crystal & symmetry & method & volume [Å³/atom] & experimental value \\
\hline
Sr$_{4}$I$_{5}$F$_{3}$ & P$\bar{6}$2m & r²SCAN & 29.7 & - \\
RbMgSb & P4/nmm & r2SCAN+rVV10 & 33.4 & - \\
strontium zirconate (SrZrO$_{3}$) & P4mm & r²SCAN & 14.3 & SrZrO3 (Pnma): volume = 13.79 Å³/atom (diffraction) \\
FeRh$_{3}$ & P6$_{3}$/mmc & r²SCAN & 13.4 & - \\
PbFCl-type yttrium oxychloride & - & vdW-DF3-opt2 & 16.7 & volume = 16.75 Å³/atom (diffraction) \\
antiperovskite CoNi$_{3}$N & - & r²SCAN & 10.2 & - \\
Li3CuZn5 & P-3m1 & r²SCAN & 14.9 & - \\
SrSn$_{2}$Cl$_{6}$ & Pnma & r2SCAN+rVV10 & 25.5 & - \\
monoclinic sodium hexafluoroscandate & - & r2SCAN+rVV10 & 12.7 & volume = 13.20 Å³/atom (diffraction) \\
CsLi$_{2}$BAs$_{2}$ & I4/mmm & r2SCAN+rVV10 & 23.9 & - \\
Ca$_{5}$Ge$_{3}$ & I4/mcm & r²SCAN & 27.4 & volume = 27.69 Å³/atom (diffraction) \\
2Ha-tantalum diselenide & - & r²SCAN & 23.4 & volume = 21.58 Å³/atom (diffraction) \\
NiP & Pbca & r2SCAN+rVV10 & 12.4 & volume = 12.72 Å³/atom (diffraction) \\
L21 Ir$_{2}$MnSi & - & GGA-PBE & 13.7 & - \\
TaMoSe$_{4}$ & P$\bar{6}$m2 & r²SCAN & 22.6 & - \\
La$_{2}$ZnSb & Fm$\bar{3}$m & r2SCAN+rVV10 & 28.2 & - \\
KC$_{2}$O$_{3}$F$_{3}$ & Cm & r²SCAN & 14.2 & - \\
MgAs$_{2}$O$_{6}$ & P$\bar{3}$1m & r²SCAN & 10.0 & - \\
Y$_{2}$InTe$_{6}$ & I4/mmm & vdW-DF-cx & 30.7 & - \\
Hf3TaSn2B4 & P3m1 & GGA-PBEsol & 14.0 & - \\
ScCuSn & F$\bar{4}$3m & r²SCAN & 19.8 & - \\
Li$_{15}$Cu$_{8}$As$_{6}$ & R$\bar{3}$m & BEEF-vdW & 13.7 & - \\
Zr$_{3}$ReIn$_{2}$ & P4/mmm & GGA-PBEsol & 20.3 & - \\
TiGeO$_{4}$ & Cmcm & r²SCAN & 11.6 & - \\